Computed values

PBE gives TiSnPb2O6 (Amm2, no. 38) a mean electron mass of 0.48 m_e.
PBE predicts that InTlClBr (P4mm, no. 99) (+2% [001] uniaxial strain) (remark: doubtful) has a mean electron mass of 0.25 m_e.
GLLB-SC gives CdCaAsI (Pmm2, no. 25) (under an applied pressure of 1 GPa) a mean electron mass of 0.23 m_e.
r2SCAN gives ordered SnS1.25Se0.75 (R3m, no. 160) (-0.75% [1-100] uniaxial strain) a mean electron mass of 0.37 m_e.
PBE gives ordered Mg0.6Zn0.4S (I4/mmm, no. 139) (under an applied pressure of 20 GPa) a mean electron mass of 0.33 m_e.
LDA predicts that corundum-type Ga2O3 (-2% [0001] uniaxial strain) has a mean electron mass of 0.23 m_e. In experiments on Ga2O3 (alpha (corundum, rhombohedral), R-3c), the electron mass is 0.297 m_e (film, in the basal plane, infrared ellipsometry).
rev-vdW-DF2 gives GeSc4Te7 (P-3m1, no. 164) (biaxial ε∥ = +0.8%, (0001) plane) a mean electron mass of 0.61 m_e.
r2SCAN gives HfSi5N8 (I-4, no. 82) a mean electron mass of 0.45 m_e.
WC predicts that LuMgKN2 (P-4m2, no. 115) (under an applied pressure of 3 GPa) has a mean electron mass of 0.34 m_e.
PBEsol gives SnZrPb2O6 (P4/mmm, no. 123) a mean electron mass of 0.28 m_e.
PBE predicts that VAlBa2O6 (Pmm2, no. 25) (remark: doubtful) has a mean electron mass of 0.99 m_e.
GFN1-xTB (tight binding) predicts that TiO2(B) (C2/m) (+0.75% uniaxial strain along [010]) (remark: doubtful) has a mean electron mass of 2.48 m_e. Measurements on unstrained TiO2 (anatase, I41/amd) find an electron mass of 1 m_e (single crystal).
rev-vdW-DF2 predicts that Ge4SSe2Te (Pm) (-2.25% uniaxial strain along [010], other dimensions held) (remark: doubtful: the gap is so narrow that the bands may be inverted) has a mean electron mass of 0.27 m_e.
PBEsol gives Ti2ThO6 (C2/c, no. 15) (+1% [010] uniaxial strain) a mean electron mass of 2.86 m_e.
LDA gives H2O (P42nm, no. 102) (+2.4% [001] uniaxial strain) a mean electron mass of 0.42 m_e.
PBEsol gives Ga2BP3 (P3m1, no. 156) a mean electron mass of 0.38 m_e.